When Y4TiP5 (#87) is calculated with PBEsol, the formation energy is -1.51 eV per atom. We ran HSE12s on Zr6InBi (#200) and found that its calculated band gap is 0.00 eV. We ran HSE06 on 2H-ScCuO2 (#194) (+1.5% [0001] uniaxial strain) and found that its calculated smallest direct gap is 3.794 eV, its energy relative to the unstrained cell is 2.753 meV/atom and its uniaxial stress, positive in tension is 4.775 GPa. Measurements on unstrained ScCuO2 (3-layer polytype, R-3m) find an optical gap of 3.88 eV (powder, UV-vis absorption spectra). We ran HSE06 on MgRuAl (#38) and found that its lowest optical phonon at the zone centre (negative if imaginary) is 88.33 cm⁻¹. We ran PBEsol on Fe5Co6In (#71) and found that its formation energy is 0.02 eV per atom. We ran PBEsol on LaZn2In (#63) and found that its volume is 21.5 Å³ per atom. When Ca2SnGeO6 (#87) is calculated with HSE06, the density is 5.353 g/cm³, the mean distance to the nearest neighbour is 2.012 Å, the lattice constant a is 5.387 Å, the lattice constant c is 7.856 Å and the mean distance from the Sn site to its 6 nearest neighbours is 2.036 Å. When CsInBiH (#156) (biaxially strained by +1% in the (0001) plane) is calculated with PBEsol, the energy relative to the unstrained cell is 0.943 meV/atom and the mean in-plane stress, positive in tension is 0.541 GPa. When Mg3SeTe2 (I-4m2) is calculated with PBEsol, the mean electron effective mass is 0.19 electron masses. When SnSeO5 (#15) is calculated with CHGNet 0.3.0 (machine-learned potential), the volume is 15.1 Å³ per atom. When Ca2Cu2ZnO2S2 (#139) (biaxially strained by +1.5% in the (100) plane) is calculated with HSE06, the calculated smallest direct gap is 2.359 eV. When MnBSi (#11) is calculated with HSE06, the volume is 9.7 Å³ per atom. We ran PET-OMAD-S (machine-learned potential) on WMo2TaO8 (#10) and found that its volume is 11.1 Å³ per atom. When ordered Mg0.875Zn0.125 (#187) (-1% [1-100] uniaxial strain) is calculated with LDA (remark: doubtful), the density of states within about 0.2 eV of the Fermi level is 0.299 states/eV per atom. We ran PBEsol on ZrTaNi2Ge4 (#99) ([001]–[100] shear strain: +1.2%) and found that its density of states within about 0.2 eV of the Fermi level is 0.752 states/eV per atom, its energy relative to the unstrained cell is 0.747 meV/atom and its shear stress is 1.314 GPa. We ran r2SCAN on MnFe2Ge3 (Cmmm) and found that its longitudinal speed of sound in a polycrystal is 5.419 km/s, its transverse speed of sound in a polycrystal is 3.165 km/s and its elastic Debye temperature is 425.7 K. We ran PBEsol on Hf4Ti2SiGe3 (Amm2) (-2.4% uniaxial strain along [100]) and found that its volume is 17.2 Å³ per atom. We ran r2SCAN on Ti5C4N (#71) (biaxially strained by +2.25% in the (010) plane) and found that its volume is 10.4 Å³ per atom. When CsK2TlCl4 (#10) (biaxially strained by +1.5% in the (010) plane) is calculated with HSE06+BSE, the binding energy of the lowest direct exciton is 1.163 eV, the energy of the lowest bright exciton is 3.860 eV, the onset of strong absorption (10 per μm) is 3.735 eV, the reflectance at 589 nm is 9.939 % and the refractive index at 589 nm is 1.921. When UOsGa5 (#123) (biaxially strained by +3% in the (100) plane) is calculated with optB88-vdW+SOC, the net magnetic moment is 0.00 μB per atom. We ran PBEsol on Pb2SnSeTe2 (#71) and found that its lattice constant a is 4.433 Å, its lattice constant b is 6.314 Å, its lattice constant c is 13.33 Å, its density is 7.720 g/cm³ and its mean distance to the nearest neighbour is 3.093 Å. We ran PBEsol on ZrPd5Ga (P4/mmm) (-2% uniaxial strain along [001]) (remark: doubtful) and found that its energy relative to the unstrained cell is 2.434 meV/atom. When Sn2Ge3SSe4 (#160) (biaxially strained by +1.2% in the (10-10) plane) is calculated with HSE06, the calculated smallest direct gap is 0.534 eV, the energy relative to the unstrained cell is 1.235 meV/atom and the mean in-plane stress, positive in tension is 0.690 GPa. When LaTiNO2 (#24) (biaxially strained by +1% in the (001) plane) is calculated with r2SCAN, the energy relative to the unstrained cell is 2.822 meV/atom and the mean in-plane stress, positive in tension is 3.915 GPa. We ran PET-OMat-S (machine-learned potential) on In2Al5As4Sb3 (#160) (uniaxially strained by +1.5% along [0001], zero transverse strain) and found that its energy relative to the unstrained cell is 1.983 meV/atom and its uniaxial stress, positive in tension is 1.509 GPa. We ran HISS on ZrNbZn6 (#38) and found that its density of states within about 0.4 eV of the Fermi level is 0.387 states/eV per atom. When Y2Cu3RhB4C2 (#21) is calculated with MACE-MPA-0 (machine-learned potential), the volume is 11.6 Å³ per atom. We ran PBEsol on YAuO2 (#194) (uniaxially strained by +3% along [11-20], zero transverse strain) and found that its hole mass (harmonic mean over directions) is 0.786 m_e, its energy relative to the unstrained cell is 7.200 meV/atom and its uniaxial stress, positive in tension is 4.938 GPa. We ran HSE06+D3(BJ) on W2VS4Te2 (#156) (remark: doubtful: it includes the strain energy of another functional's geometry) and found that its formation energy is -0.69 eV per atom. We ran HSE06 on MgLuNi2P2 (#164) and found that its volume is 15.1 Å³ per atom. We ran WC on CrMo2SiN2 (#99) and found that its density of states within about 0.2 eV of the Fermi level is 0.498 states/eV per atom. We ran PBEsol+DMFT on Y3Ni2Ag3 (#189) (biaxially strained by -2% in the (0001) plane) and found that its largest lasting moment of a d shell in the paramagnet is 0.033 μB, its largest instantaneous moment of a d shell is 0.977 μB and its mass enhancement of the quasiparticles is 1.060.